DFT results

Formula; Symmetry; System; Functional; Remark; Result; experiment
ordered PbTe0.5S0.5; P4/mmm, no. 123; -; r²SCAN+rVV10; doubtful: the cell and its end members may not have kept one structure; energy of mixing from PbS and PbTe in the Fm-3m structure 93.36 meV/atom; -
C49 HfSi2; -; -; GGA-PBEsol; -; volume 16.0 Å³/atom; volume = 16.23 Å³/atom (diffraction)
IrSi2Ti(010) surface; Pmc21, no. 26; film 9.3 angstroms in thickness; r²SCAN; -; work function 4.79 eV; -
VS2; P-3m1; sheet, 2 layers; r²SCAN+rVV10; -; work function 5.67 eV; -
Sb2SeTe2; -; free-standing 2D crystal; GGA-PBEsol; -; "lattice constant a 4.152 Å; lattice constant b 7.207 Å; mean distance to the nearest neighbour 2.930 Å; height between the outermost atoms 7.214 Å; mean distance from Se to its 3 nearest neighbours 2.800 Å"; -
Ga3Sc2AlN6; P31m; (10-10) surface, 14.8 Å film; GGA-PBE; -; ionization potential 4.19 eV; -
B2NP; Cm, no. 8; neutral B vacancy (V_{B}) (site 6 of 6), 24-atom supercell, referenced to the pure elements; PET-OMat-S (machine-learned potential); -; formation energy 2.64 eV; -
Sn2Si3C5; P3m1; -; SevenNet-0 (machine-learned potential); -; volume 12.8 Å³/atom; -
Cl3Cs2F3Tl2; R3m, no. 160; neutral Tl vacancy (V_{Tl}) (site 2 of 2), supercell size: 30 atoms; HSEsol; -; "computed widest gap near the Fermi level 1.524 eV; computed gap between filled and empty levels 0.127 eV; largest spin moment on one atom 0.234 μB"; -
famatinite-type AsCu3Se4; -; Sb-on-As substitution (Sb_{As}), on 1 of 4 sublattice sites; GGA-PBEsol; -; density of states within about 0.4 eV of the Fermi level 0.387 states/eV per atom; -
HfTi3O8; Amm2; F substituting for O (site 5 of 6), 3.12% F; GGA-PBEsol; -; "lattice constant a 3.723 Å; lattice constant b 6.282 Å; lattice constant c 11.24 Å; mean distance from the doped site to its 2 nearest neighbours 1.948 Å; change in volume per atom -1.128 %"; -
CdCs4HgTe2; R-3m, no. 166; neutral Cd-on-Hg antisite (Cd_{Hg}), biaxial ε∥ = -2% in (0001) ({111} in cubic indices), 32 atoms/cell, μi from the pure elements; rev-vdW-DF2; doubtful: it includes the strain energy of another functional's geometry; formation energy 0.52 eV; -